Calculated properties

* tetragonal hafnium silicate (HfSiO4) [I-4m2]: GGA-PBE unit-cell parameter a 3.747 Å, lattice parameter c 9.831 Å, density 6.509 g cm⁻³, mean distance to the closest neighbouring atom 1.843 Å, min. internuclear distance 1.755 Å [experiment: HfSiO4 (tetragonal, I41/amd): density = 7 g/cm³ (298 K)]
* InTe [P63/mmc], As substituting for Te, 1 in 16: r²SCAN+D3(BJ) unit-cell parameter a 4.317 Å, lattice parameter c 17.64 Å, average bond length at the dopant site (3 nearest neighbors) 2.616 Å, volume change per atom -1.932 %
* Ti4Al2CN [P-3m1]: GGA-PBEsol unit-cell parameter a 3.005 Å, lattice parameter c 13.56 Å
* cubic HfPbBa2O6 [Fm-3m], tantalum replacing lead, 1 in 4: r²SCAN unit-cell parameter a 8.447 Å, average bond length at the dopant site (6 nearest neighbors) 2.028 Å, volume change per atom 0.033 %
* tetragonal ZrHfGe2O8 [I-4m2], indium replacing germanium (site 1 of 2), 1 in 6: GGA-PBEsol unit-cell parameter a 6.708 Å, lattice parameter c 6.406 Å, average bond length at the dopant site (4 nearest neighbors) 1.965 Å, volume change per atom 2.216 %
* rocksalt barium selenide [Fm-3m]: GGA-PBEsol unit-cell parameter a 6.565 Å, density 5.077 g cm⁻³, mean distance to the closest neighbouring atom 3.283 Å, min. internuclear distance 3.283 Å [experiment: a = 6.6 Å, density = 5.02 g/cm³ (B1)]
* Ge5Si3 [R3m], Mn substituting for Si (site 1 of 3), 1 in 12: GGA-PBEsol unit-cell parameter a 3.961 Å, average bond length at the dopant site (4 nearest neighbors) 2.393 Å, volume change per atom 0.191 %
* trigonal Ga3InSe3S [P3m1]: PBE+D3(BJ) unit-cell parameter a 3.794 Å, lattice parameter c 16.13 Å
* trigonal Ga3Pt2 [P-3m1], cadmium replacing gallium (6-fold site), 3.7% Cd: r²SCAN unit-cell parameter a 4.273 Å, lattice parameter c 5.220 Å, average bond length at the dopant site (6 nearest neighbors) 2.730 Å, volume change per atom 0.819 %
* RuCuAl4 [I422], Ag substituting for Ru, 1 in 4: GGA-PBEsol unit-cell parameter a 6.023 Å, lattice parameter c 5.031 Å, average bond length at the dopant site (10 nearest neighbors) 2.629 Å, volume change per atom 1.014 %
* monoclinic Si8C7Ge [Pm]: GGA-PBE unit-cell parameter a 7.659 Å, cell length b 3.149 Å, lattice parameter c 7.668 Å, conventional-cell β 92.91 deg
* orthorhombic Sn2HfGeO8 [Immm], indium replacing tin, 1 in 4: r²SCAN unit-cell parameter a 6.287 Å, cell length b 6.685 Å, lattice parameter c 6.684 Å, average bond length at the dopant site (6 nearest neighbors) 2.137 Å, volume change per atom 1.410 %
* WMoSe4, atomically thin sheet: GGA-PBEsol unit-cell parameter a 3.270 Å, cell length b 5.664 Å, z_max − z_min of the atomic positions 3.335 Å
* tetragonal In5PAs4 [I-4]: GGA-PBEsol unit-cell parameter a 9.556 Å, lattice parameter c 6.046 Å
* tetragonal AlSc2N3 [I4/mmm]: GGA-PBE unit-cell parameter a 3.125 Å, lattice parameter c 13.06 Å, density 4.137 g cm⁻³, mean distance to the closest neighbouring atom 2.101 Å, Al–neighbour distance averaged over the 6 closest atoms 2.167 Å
* trigonal Mo2S2SeTe [P3m1], chlorine replacing tellurium, 1 in 4: rev-vdW-DF2 unit-cell parameter a 3.259 Å, lattice parameter c 12.98 Å, average bond length at the dopant site (3 nearest neighbors) 2.489 Å, volume change per atom -1.681 %
* Sb2Se2Te [R3m]: PBE+D3(BJ) unit-cell parameter a 4.107 Å, lattice parameter c 28.60 Å [experiment: a = 4.112, c = 29.495 Å (diffraction)]
* tetragonal lithium gallium selenide (LiGaSe2) [P-4m2], cadmium replacing lithium, 1 in 8: GGA-PBEsol unit-cell parameter a 3.966 Å, lattice parameter c 6.003 Å, average bond length at the dopant site (4 nearest neighbors) 2.618 Å, volume change per atom 2.429 %
* orthorhombic Al3BN4 [Cmc21]: GGA-PBE unit-cell parameter a 6.030 Å, cell length b 10.42 Å, lattice parameter c 4.763 Å
* beta-diniobium nitride, boron replacing nitrogen (site 2 of 2), 16.7% B: GGA-PBEsol unit-cell parameter a 5.309 Å, lattice parameter c 4.952 Å, average bond length at the dopant site (6 nearest neighbors) 2.208 Å, volume change per atom 1.959 %
* ThCr2Si2-type Ru2BaAs2, silicon replacing arsenic, 10% Si: GGA-PBEsol unit-cell parameter a 4.161 Å, lattice parameter c 11.87 Å, average bond length at the dopant site (4 nearest neighbors) 2.335 Å, volume change per atom -0.697 %
* zirconium titanate (ZrTiO4), thin film exposing the (100) face, about 8 Å thick: GGA-PBE unit-cell parameter a 3.915 Å, cell length b 10.23 Å, mean distance to the closest neighbouring atom 1.917 Å, z_max − z_min of the atomic positions 6.622 Å
* monoclinic ZrHfS3Se [Cm]: PBE+D3(BJ) unit-cell parameter a 13.27 Å, cell length b 3.648 Å, lattice parameter c 6.307 Å, density 5.501 g cm⁻³, mean distance to the closest neighbouring atom 2.562 Å, conventional-cell β 118.4 deg
* disilicon dinitride oxide (Si2N2O), thin film exposing the (110) face, about 9 Å thick: GGA-PBEsol unit-cell parameter a 4.868 Å, cell length b 5.250 Å, mean distance to the closest neighbouring atom 1.656 Å, z_max − z_min of the atomic positions 7.835 Å